| Formula | Space group | System | Theory | Remark | Result | experiment |
|---|---|---|---|---|---|---|
| La2Ag3 | Cmcm, #63 | - | r²SCAN | - | mass density 7.56 g/cm^3; energy above the convex hull of competing phases 17 meV per atom; atomisation energy per atom 3.56 eV per atom; DOS at the Fermi level 0.90 per eV per atom | - |
| In2TeSe2 | I41md, #109 | - | r2SCANh | - | calculated lowest direct bandgap 2.33 eV; mass density 4.86 g/cm^3; energy above the convex hull of competing phases -9 meV per atom | - |
| Mg2Rh3Zn | Cmmm, #65 | - | r²SCAN | - | volume per atom 14.2 Å^3/atom | - |
| Y15MoAu16 | Fm-3m | - | r²SCAN | - | shear modulus of elasticity 32 GPa; elastic modulus (E) 87 GPa | - |
| Ba4Sn3O10 | Cmce, #64 | lanthanum dopant on a barium site | the study of a defect in HSE06 (with r2SCAN's lattice and size correction) | - | donor level below the CBM (HSE06) 0.82 eV; acceptor transition level of the defect above the valence band maximum (HSE06) 3.91 eV; depth of the deepest CTL from the closest band edge (HSE06 hybrid functional) 0.82 eV | - |
| Zr2TaB6(10-13) surface | P6/mmm, #191 | - | r²SCAN | on (10−13), next to B and Ta | r2SCAN H2* dissociation barrier 0.35 eV; H2 dissociation TS energy (r2SCAN) -0.04 eV; r2SCAN final-state (FS) energy of H2 split into neighbouring adsorbates -0.32 eV | - |
| Cs2K4Zn2O5 | P42/mnm | - | r²SCAN | - | total magnetic moment per atom 0.00 μ_B/atom | - |
| CuHgTe2(110) surface | I-42d, #122 | slab: large | r²SCAN | - | energy of hydrogen adsorption with the regularized-restored SCAN (r²SCAN) functional -0.06 eV; energy of sulfur adsorption with the regularized-restored SCAN (r²SCAN) functional 0.17 eV; r2SCAN adsorption energy of H relative to that of S -0.23 eV | - |
| NiAuBi2(10-11) surface | P-3m1, #164 | ISPIN = 1 | r2SCAN+rVV10 | - | workfunction 4.42 eV | - |
| Y2ZnGa3 | P3m1, #156 | - | r²SCAN | - | B0 77 GPa | - |
| Zr4CuAl(110) surface | P4/mmm, #123 | - | r²SCAN | - | workfunction 3.82 eV | - |
| Ba3Sc(CO3)F7 | Cmcm | - | r2SCAN+rVV10 | - | B0 68 GPa | - |
| Mg2CdO3 | P-3m1 | - | HSE06 | - | calculated band gap 3.70 eV | - |
| La8SnBi5 | I-4, #82 | - | r²SCAN | - | shear modulus of elasticity 26 GPa; elastic modulus (E) 66 GPa | - |
| La16VSi11(211) surface | P-4, #81 | - | r²SCAN | - | surface formation energy 0.91 J/m2 | - |
| PaSbO5 | Cmce | (011) surface | r²SCAN | - | IP 6.42 eV | - |
| Ti2Ta4Nb5(01-3) surface | P-1, #2 | - | r²SCAN | - | surface formation energy 2.38 J/m2 | - |
| NiOsSb4(110) surface | C2/m, #12 | alternative termination, non-spin-polarized | r2SCAN+rVV10 | - | surface formation energy 1.08 J/m2 | - |
| platinum dinitride (PtN2) | Pa-3, #205 | zinc interstitial | r²SCAN | - | interstitial zinc binding energy -9.41 eV; voltage for inserting one zinc atom -4.70 V; relaxation volume Ω_rel of an interstitial zinc atom 22.4 Å^3; total magnetic moment of the cell with one extra Zn atom relative to the pristine cell 1.86 μB | - |
| CaCu3Ru4O12 | Im-3 | (100) surface | PBEsol | - | surface formation energy 1.31 J/m2 | - |
| Cs2Sn2ICl5 | Amm2, #38 | - | G0W0 from r2SCAN (with r2SCAN's spin-orbit coupling added) | - | calculated lowest direct G₀W₀ quasiparticle gap including SOC 2.17 eV; smallest vertical gap minus band gap by single-shot GW including spin-orbit effects 0.00 eV | - |
| Pd6Ag5Ga | Immm | - | r²SCAN | - | total magnetic moment per atom 0.00 μ_B/atom | - |
| Rb2ZnO2 | Ibam | - | r2SCAN+rVV10 | - | volume per atom 18.4 Å^3/atom | Rb2ZnO2 (P21/c): volume 21.15 Å³/atom (diffraction) |
| MgCl2·2H2O | C2/m | - | r2SCAN+rVV10 | - | total magnetic moment per atom 0.00 μ_B/atom | - |
| Ni5O6 | C2/m, #12 | - | r²SCAN | - | B0 171 GPa | - |
| CdGeAsP | I212121, #24 | - | r²SCAN | - | E_form -0.16 eV per atom | - |
| Hf4PdCu | P4/mmm, #123 | - | r²SCAN | - | mass density 12.93 g/cm^3; energy above the convex hull of competing phases 6 meV per atom; atomisation energy per atom 5.90 eV per atom; DOS at the Fermi level 0.59 per eV per atom | - |
| LuCu6O8 | Fm-3m | (111) surface | r2SCAN+U+rVV10 | may be polar | surface formation energy 1.04 J/m2 | - |
| SrPd2Zn3 | P6/mmm | (21-30) surface | r²SCAN | - | surface formation energy 1.03 J/m2 | - |
| HfSeI(100) surface | P42/mmc, #131 | - | r2SCAN+rVV10 | - | surface formation energy 0.41 J/m2 | - |
| AgCd2AlSe4 | Pmn21, #31 | - | HSE06+D3 | - | total magnetic moment per atom 0.00 μ_B/atom | - |
| Eu2InGe | Pbcm | - | r2SCAN+rVV10 | - | E_form -0.71 eV per atom | - |